Calculated properties

According to PBEsol, tetragonal Ga₄N₂PAs [#82] has a lowest optical-branch frequency at the BZ center (negative for an imaginary mode) of 111.2 1/cm, an average κL at 300 K of 37.53 W m⁻¹ K⁻¹, a lattice thermal conductivity κ⊥ (normal to c) at 300 K of 38.80 W m⁻¹ K⁻¹, a κph ∥ c at 300 K of 35.01 W m⁻¹ K⁻¹ and an average κL at 300 K (isotopically pure) of 38.79 W m⁻¹ K⁻¹.

At the PET-MAD-S 1.6+D3(BJ) (machine-learned potential) level, monoclinic Ga₄B₂N₄AsP [#8] shows a ΔEf of -0.47 eV per atom.

According to HSE06, cubic Co₃Ge [#221] (remark: without LO-TO splitting) has a highest phonon wavenumber at q = 0 (without LO–TO splitting) of 277 1/cm.

According to LDA, rock-salt burnt lime [#225] has a V/N of 13.0 Å³/atom. In experiments on it, the volume is 13.94 Å³/atom (298 K, diffraction).

According to r2SCAN, hexagonal ZrPtGa [#194] (+1.5% uniaxial deformation along [11-20], cell otherwise fixed) has an average nearest-neighbour interatomic distance of 2.707 Å, a shortest Pt–X distance (X in the first shell) of 2.575 Å and a maximum first-shell Pt–neighbour separation r_max of 2.597 Å.

According to HSE06, monoclinic Cs₂RbInF₄ [#10] has a ⟨dNN⟩ (In site, 6-fold coordination) of 2.850 Å.

According to HSE06, tetragonal CsBaCl₃ [#127] has a computed minimum direct band gap of 6.318 eV.

At the HSEsol level, rhombohedral AuAg₂Sn₂Sb [#166] shows a computed energy band gap of 0.00 eV.

At the r2SCAN level, Zr2Cu3 [P4/nmm] shows an average DOS within approximately ±0.2 eV of the Fermi level of 0.554 states/eV per atom.

According to r2SCAN+rVV10, monoclinic GaBi₃SeTe₅ [#6] (remark: doubtful: the gap is so narrow that the bands may be inverted) has a directionally averaged hole effective mass (harmonic mean) of 0.364 m₀.

At the PBEsol level, Ca3GeO5 [P-43m] shows a computed energy band gap of 2.57 eV.

According to PET-OMat-S (machine-learned potential), rhombohedral Pd₂AgB [#160] has a V/N of 14.4 Å³/atom.

At the HISS level, orthorhombic ZnSiSb₂ [#33] shows a computed minimum direct band gap of 1.273 eV.

At the r2SCAN level, rhombohedral CdInPSe [#160] (in the CdInPS lattice) shows an average nearest-neighbour interatomic distance of 2.521 Å and a ⟨dNN⟩ (Se site, 4-fold coordination) of 2.609 Å.

According to PET-MAD-S 1.6 (machine-learned potential), Pb3MgS4 [R-3m] has a ΔEf of -0.91 eV per atom.

According to PBEsol, Rh5Zn [P4/mmm] has an average DOS within approximately ±0.4 eV of the Fermi level of 1.212 states/eV per atom.

At the HSE06 level, tetragonal CaRu₂P₂ [#139] (remark: without LO-TO splitting) shows a highest phonon wavenumber at q = 0 (without LO–TO splitting) of 393 1/cm.

At the r2SCAN level, tetragonal GaAl₂P₂Sb [#119] ((001) in-plane biaxial strain of +3%, no out-of-plane cell relaxation) shows a computed minimum direct band gap of 1.308 eV.

At the r2SCAN+rVV10 level, tetragonal VRh [#123] shows a V/N of 13.3 Å³/atom. Measurements on it find a volume of 13.58 Å³/atom (diffraction).

At the PBEsol level, rhombohedral Hg₂Zn₃SSe₄ [#160] ((11-20) in-plane biaxial strain of +3.6%, no out-of-plane cell relaxation) shows a strain energy Es of 25.27 meV/atom and a mean in-plane stress (negative in compression) of 4.302 GPa.

At the HSE06+BSE level, rhombohedral carbonyl sulphide [#160] shows a binding energy E_bind of the lowest momentum-direct exciton of 4.186 eV and an optical gap (lowest bright exciton) of 4.902 eV.

According to r2SCAN, WVSiN [Pmm2] has a computed energy band gap of 0.00 eV.

According to PBEsol, hexagonal MgIn₂P₂ [#194] has a bulk modulus of 62 GPa.

According to HSE12s, orthorhombic SnGe₅C₂ [#35] (P = 6 GPa) (remark: doubtful: the cell's symmetry or starting geometry may have kept it from a lower structure) has a V/N of 16.8 Å³/atom.